First-principles data

Formula  Space group  Case  Theory  Calculated minimum direct energy gap [eV]  experimental value
rhombohedral CaCN2  R-3m  -  HSE06@PBE  5.521  -
rutile-type ZrO2(100) surface  -  9.7 Å thick  LDA  3.849  bulk ZrO2 (monoclinic, P21/c): smallest direct gap = 5.3 eV (electron energy loss spectroscopy)
BiSbSTe2  R3m  -  LDA  0.356  -
tetragonal HfO2(100) surface  P4_2/nmc  3.6 Å thick  HSE06@PBE  5.757  bulk HfO2 (phase not stated): smallest direct gap = 5.9 eV
orthorhombic ordered Sn0.5Ge0.5Se0.5Te0.5  Pmc2_1  two-dimensional (2D) nanosheet, 3L  r2SCAN  0.933  -
monoclinic Ga3As2Sb(100) surface  C2  6.2 Å thick  GLLB-SC  0.683  -
chalcopyrite MgSiN2(110) surface  I-42d  14.7 Å thick  PBEsol  2.942  MgSiN2 (Pna21): smallest direct gap = 6.35 eV (film, optical transmittance)
trigonal CdSnP2(11-20) surface  P3m1  8.3 Å thick  PBEsol  0.641  bulk CdSnP2 (I-42d): band gap = 1.17 eV